DFT-PBE run on åkermanite (Ca2MgSi2O7) finished: formation enthalpy = -2.96 eV per atom [lab value: formation enthalpy = -3863 kJ/mol (akermanite, 298 K)]
DFT-r2SCAN run on demicheleite-(I) (BiSI) in No. 62 finished: formation enthalpy = -0.49 eV per atom [lab value: formation enthalpy = -121.7 kJ/mol (powder, 298 K, EMF of concentration cells)]
PBE+D3 run on strontianite (SrCO3) in No. 62 finished: formation enthalpy = -2.36 eV per atom [lab value: formation enthalpy = -1220.1 kJ/mol, or -2.5291 eV/atom (298 K)]
DFT-HSE06 run on minium (Pb3O4) finished: formation enthalpy = -1.00 eV per atom [lab value: formation enthalpy = -718 kJ/mol, or -1.06 eV/atom (298 K)]
BLYP run on Magnéli phase W10O29 finished: formation enthalpy = -2.35 eV per atom [lab value: formation enthalpy = -16200 kJ/mol for W20O58, or -2.15 eV/atom (monoclinic)]
DFT-r2SCAN run on tetragonal CoF2 in No. 136 finished: formation enthalpy = -2.26 eV per atom [lab value: formation enthalpy = -692 kJ/mol, or -2.391 eV/atom (single crystal, 298 K)]
rev-vdW-DF2 run on cubic Tm2CdS4 in No. 227 finished: formation enthalpy = -1.75 eV per atom
HSE06+D3 run on chiolite (Na5Al3F14) finished: formation enthalpy = -3.43 eV per atom [lab value: formation enthalpy = -7581.4 kJ/mol (chiolite, single crystal, 298.15 K, solid-electrolyte emf)]
DFT-PBE run on orthorhombic Al2W3O12 in No. 60 finished: formation enthalpy = -2.43 eV per atom
BEEF-vdW, with its ensemble's spread run on lawrencite (FeCl2) in No. 166 finished: formation enthalpy = -0.88 eV per atom [lab value: formation enthalpy = -1.181 eV/atom (lawrencite, 298 K)]
DFT-r2SCAN run on B2 LaMg in Pm-3m finished: formation enthalpy = -0.13 eV per atom [lab value: formation enthalpy = -4.3 kcal/mol (298 K)]
r2SCANh run on δ3-MoN finished: formation enthalpy = -0.48 eV per atom [lab value: MoN (phase not stated): formation enthalpy = -70 kJ/mol]
PET-MAD (a learned potential that was trained on r2SCAN), at its own relaxed structure and not DFT's run on ZnWO4 in P2/c finished: formation enthalpy = -2.15 eV per atom [lab value: formation enthalpy = -293 kcal/mol, or -2.12 eV/atom (298 K)]
vdW-DF2 run on monoclinic CsSbSe2 in No. 14 finished: formation enthalpy = -0.77 eV per atom
BLYP run on CoP2 in P21/c finished: formation enthalpy = -0.40 eV per atom
HSE06, corrected for spin-orbit coupling run on monoclinic Bi2Mo2O9 in No. 14 finished: formation enthalpy = -1.59 eV per atom
B3LYP run on antifluorite Na2Te finished: formation enthalpy = -1.18 eV per atom [lab value: formation enthalpy = -84 kcal/mol (298 K)]
vdW-DF2 run on trigonal Cs3Sb2Br9 in No. 164 finished: formation enthalpy = -1.27 eV per atom
BLYP run on tetragonal WSi2 in No. 139 finished: formation enthalpy = 0.02 eV per atom [lab value: formation enthalpy = -92.885 kJ/mol]
AM05 run on cubic OsSe2 in No. 205 finished: formation enthalpy = -0.21 eV per atom [lab value: formation enthalpy = -120.1 kJ/mol, or -0.4149 eV/atom (298.15 K)]
rVV10 run on cubic CeB6 in No. 221 finished: formation enthalpy = -0.51 eV per atom [lab value: formation enthalpy = -351.46 kJ/mol (298 K)]
DFT (LDA) run on half-Heusler ZrCoSb in No. 216 finished: formation enthalpy = -0.86 eV per atom
r2SCAN, corrected for spin-orbit coupling run on double perovskite Sr2YTaO6 finished: formation enthalpy = -3.47 eV per atom
HSEsol run on pyrite-type MnSe2 finished: formation enthalpy = -0.73 eV per atom [lab value: formation enthalpy = -180.5 kJ/mol (298 K)]
DFT-PBEsol run on orthorhombic CsGeB3O7 in No. 33 finished: formation enthalpy = -2.29 eV per atom
RPA run on fluorite-type CoSi2 in Fm-3m, on the r2SCAN structure (remark: from ferromagnetic hcp Co) finished: formation enthalpy = -0.32 eV per atom [lab value: formation enthalpy = -24.6 kcal/mol (298 K)]
PBE0 run on tetragonal Hf3Si2 in No. 127 finished: formation enthalpy = -0.86 eV per atom
revPBE+D3 run on monoclinic CaAl4O7 in No. 15 finished: formation enthalpy = -2.97 eV per atom [lab value: formation enthalpy = -3.454 eV/atom (grossite, 298 K)]
optB86b-vdW run on monoclinic Ba3Ta2Se9 in No. 14 finished: formation enthalpy = -1.33 eV per atom
optB88-vdW run on Pb2VO2(SeO3)2Cl in P21 finished: formation enthalpy = -1.51 eV per atom
revPBE run on orthorhombic CuSe3Br in No. 53 (remark: it relaxed far from the starting structure) finished: formation enthalpy = -0.12 eV per atom
PBE0 run on orthorhombic Rb2CuCl4 in No. 64 finished: formation enthalpy = -1.53 eV per atom